Formula, Symmetry, System, Functional, Remark, Result, experiment
(11-20) ordered In0.5Al0.5P surface, "R3m, no. 160", d_slab = 6.0 Å, HSE06, -, theoretical band gap 1.3 eV, "In0.5Al0.5P (alloy, F-43m): smallest direct gap 2.69 eV (film, 5 K)"
(11-20) delafossite copper indium oxide surface, -, d_slab = 6.7 Å, PBE, -, surface energy per unit area 0.8 J/m^2, -
C5Si3Ta2, "I-4m2, no. 119", "point defect N_C (site 2 of 3), 10% N-doped", PBEsol, -, lattice parameter a 3.163 Å; c lattice constant 23.43 Å; average of the 4 shortest interatomic distances from the doping site 1.969 Å; relative variation of the volume per atom -1.161 %, -
(100) ordered Si2.5Ge1.5C surface, "I-4m2, no. 119", d_slab = 7.1 Å, PBE, -, mean density of states in a window of roughly ±0.2 eV centred on E_F 0.220 states/eV per atom, -
AsCs3I9Sb, "P3m1, no. 156", -, PBEsol, -, volume per atom 42 Å³ per atom, -
ordered Al0.5In0.5N, "R-3m, no. 166", -, rVV10, doubtful: it includes the strain energy of another functional's geometry, formation enthalpy -0.3 eV per atom, -
Al2AsN, "P-4m2, no. 115", -, r2SCAN, -, mean density of states in a window of roughly ±0.4 eV centred on E_F 0.166 states/eV per atom, -
rubidium tin trichloride, "P2_1/m, no. 11", -, PBEsol, -, volumetric mass density 3.214 g/cm^3; average nearest-neighbor distance 2.689 Å; lattice parameter a 5.714 Å; unit-cell edge length b 7.204 Å; c lattice constant 8.143 Å; angle between the a and c axes of the conventional cell 106.8 deg, -
CdTe, Imm2, "As substituting for Te, under +1% of biaxial strain in the (110) plane, 1 in 16", PBE, -, ΔE_sub 1.3 eV, -
tetragonal diiron arsenide, -, "point defect Ge_As, 25% Ge-doped", revPBE, -, mean density of states in a window of roughly ±0.4 eV centred on E_F 0.948 states/eV per atom; degree of spin polarisation around E_F -52.29 %; net μ_spin per cell 14.42 μ_B; maximum local spin moment 2.492 μ_B, -
(11-20) ordered Hg0.6Zn0.4Se0.2Te0.8 surface, "R3m, no. 160", d_slab = 8.8 Å, LDA, doubtful: it includes the strain energy of another functional's geometry, surface energy per unit area 0.2 J/m^2, -
(311) strontium hydride surface, "Fm-3m, no. 225", d_slab = 10.6 Å, PBE, -, electron affinity χ 2.1 eV, -
ordered Cd0.5Hg0.5Te, "P3m1, no. 156", "point defect H_i^{0}, 36 atoms per supercell, pure elements as reference", PBEsol, doubtful, formation energy E_f 1.2 eV, -
Al3Co, "Pm-3m, no. 221", -, LDA, -, v_L (polycrystal) 7.253 km s⁻¹; transverse elastic wave velocity in the polycrystal 3.949 km s⁻¹; Debye temperature from elastic constants 557.8 K, -
(11-20) CoCu surface, "R-3m, no. 166", d_slab = 7.4 Å, PBEsol, -, electron work function 4.5 eV, -
(110) body-centered cubic tantalum surface, -, d_slab = 9.4 Å, PBEsol, -, electron work function 4.9 eV, "work function 4.8 eV (bcc, (110) face)"
wurtzite ZnTe, P63mc, -, r2SCAN+D3(BJ)-ATM, -, volume per atom 28 Å³ per atom, volume 27.59 Å³/atom (diffraction)
ordered Cd0.2Zn0.8S, "I-4m2, no. 119", -, PET-OMAD-S (machine-learned potential), without LO-TO splitting, maximum zone-center phonon frequency (no LO-TO splitting) 328 cm-1, -
magnesium chromite, "I4_1/amd, no. 141", -, PBEsol, -, maximum local spin moment 2.702 μ_B, "ordered moment 2.08 μB (for Cr, neutron diffraction)"
(11-20) GeSi3Sn2 surface, "P3m1, no. 156", H-terminated 8.4 Å slab, LDA, doubtful: it includes the strain energy of another functional's geometry, surface energy referenced to the bulk and molecular H2 0.026 J/m^2, -
(010) FePTa surface, "Pnma, no. 62", d_slab = 5.3 Å, LDA, doubtful, theoretical band gap 0.0 eV, -
ordered Zr0.5Ti0.5Si, "Pmn2_1, no. 31", "point defect Ta_Ti, 25% Ta-doped", MS2, -, mean density of states in a window of roughly ±0.4 eV centred on E_F 0.370 states/eV per atom, -
GeN4Si2, "R3m, no. 160", -, B3LYP, -, theoretical band gap 4.5 eV, -
Pd12ZrGe2Si3, P-6, -, r2SCAN, -, mean density of states in a window of roughly ±0.4 eV centred on E_F 0.219 states/eV per atom, -